r2SCAN gives pyrite-type SnO2 (Pa-3) a shear modulus of 117 GPa and a tensile modulus of 301 GPa. In the lab, SnO2 (P42/mnm) shows a shear modulus of 98 GPa (polycrystal, 293 K) and a Young's modulus of 262 GPa (single crystal, Voigt-Reuss-Hill average of ultrasonic elastic constants).

r²SCAN+U, with HSE06's ε∞ gives W<sub>2</sub>NiLi<sub>2</sub>O<sub>8</sub> (No. 2) a static dielectric constant κ of 13.2.